According to DFT (PBEsol), AgTmSe2 (space group R-3m, #166) has a DOS near EF (about ±0.2 eV) of 2.431 states/eV per atom, an average band velocity magnitude at EF of 0.814 10⁵ m/s, a spin polarization P close to the Fermi level of -81.94 % and a largest atomic spin magnetic moment of 1.488 μB.
At the DFT (PBEsol) level, Sn2Zn2SeTe3 (space group Cmmm, #65) shows a heat of formation of -0.22 eV atom⁻¹.
According to OFR2, Nb3B2 (space group P4/mbm, #127) has an atomic volume of 12.5 Å³ per atom.
At the rVV10 level, C4H8N10O8 (space group P-1, #2) (under biaxial strain of -0.8% in the (010) plane) shows a theoretical Eg^dir of 2.550 eV.
According to HSE06 hybrid DFT, Ca2LuPt7P3 (space group I-4m2, #119) has a DOS near EF (about ±0.4 eV) of 0.242 states/eV per atom.
At the DFT (PBEsol) level, Mg6S5Se (space group R3m, #160) shows a directional harmonic mean hole mass ⟨1/mh*⟩⁻¹ of 0.706 mₑ.
At the DFT (PBEsol) level, CsNaMgPb (space group Ama2, #40) (+1.5% uniaxial deformation along [001]) shows an atomic volume of 40.0 Å³ per atom.
According to HSE06 hybrid DFT, MnCdGe2As4 (space group I-4, #82) has a magnetic moment per atom of 0.62 μ_B/atom.
At the DFT-LDA level, CClN (space group Pmmn, #59) (at a pressure of 4.5 GPa) shows an atomic volume of 14.4 Å³ per atom. In the lab, CClN (Pmmn) at ambient pressure shows a volume of 21.63 Å³/atom (diffraction).
According to PET-OMAD-S (machine-learned potential), SiGe7 (space group Cm, #8) has an atomic volume of 22.4 Å³ per atom.
According to OFR2, CeAu4ZnGa (space group I-4m2, #119) has a DOS near EF (about ±0.4 eV) of 1.035 states/eV per atom, a spin polarization P close to the Fermi level of 55.43 % and a largest atomic spin magnetic moment of 0.730 μB.
At the MACE-MPA-0 (machine-learned potential) level, AuAg2InSn4 (space group P-3m1, #164) (remark: without LO-TO splitting) shows a highest optical phonon frequency at Γ of 140 cm^-1.
According to vdW-DF-cx, Hf2MoSe4Te2 (space group P-6m2) has a theoretical band gap of 0.00 eV.
According to HSE06 hybrid DFT, Ni3Se4 (space group Fd-3m, #227) (under biaxial strain of +1% in the (001) plane) has a theoretical band gap of 0.00 eV. Experimentally, unstrained Ni3Se4 (C2/m) has a band gap of 0 eV (metallic, no gap).
At the r2SCAN meta-GGA level, 21R-SiC (at a pressure of 2 GPa) shows a theoretical band gap of 2.22 eV. In experiments on SiC (21R, R3m) at ambient pressure, the band gap is 2.86 eV (4.2 K, indirect, exciton gap (exciton binding energy not added)).
At the DFT (PBEsol) level, wolframite-type MgWO4 (space group P2/c, #13) (+0.75% uniaxial deformation along [100]) shows a strain energy per atom of 0.242 meV per atom and a uniaxial normal stress (compression negative) of 1.161 GPa.
According to r²SCAN+rVV10, Hf3SSe3Te2 (space group P3m1, #156) has an atomic volume of 26.5 Å³ per atom.
According to r2SCAN meta-GGA, Tl2GeI4 (space group I4/mmm) (on the lattice of Cs2GeI4) has a theoretical Eg^dir of 1.109 eV.
At the PET-MAD-S 1.6 (machine-learned potential) level, Cs2HfClBr5 (space group I4mm, #107) shows a modulus of rigidity (Hill average) of 6.17 GPa, an isotropic Young's modulus in the Voigt–Reuss–Hill (VRH) scheme of 15.71 GPa, an elastic modulus C11 of 21.50 GPa, an elastic modulus C12 of 4.90 GPa, an elastic modulus C13 of 8.22 GPa and an elastic modulus C33 of 18.32 GPa.
According to PET-OMAD-S (machine-learned potential), TaMoN2 (space group Pmm2, #25) (ordered Pmm2 structure with 33% unlike-atom pairs) has an E_rel (reference: Pmm2 ordering, 17% unlike pairs) of -11.41 meV per atom.
At the r2SCAN meta-GGA level, NiAs-type IrSn (space group P6_3/mmc, #194) shows a heat of formation of -0.27 eV atom⁻¹.
At the rMS-RPBEl level, CaPdP (space group P6_3/mmc, #194) (under biaxial strain of +1% in the (10-10) plane) shows an atomic volume of 20.7 Å³ per atom.
At the rVV10 level, Zr (space group Fm-3m, #225) shows an atomic volume of 23.5 Å³ per atom. In experiments on Zr (Im-3m), the volume is 23.72 Å³/atom (diffraction).
At the CHGNet 0.3.0 (machine-learned potential) level, hexagonal Mn5Ge3 (space group P6_3/mcm, #193) (under biaxial strain of +1.2% in the (0001) plane) shows a strain energy per atom of 2.662 meV per atom and an average in-plane normal stress (+ tensile, − compressive) of 2.418 GPa.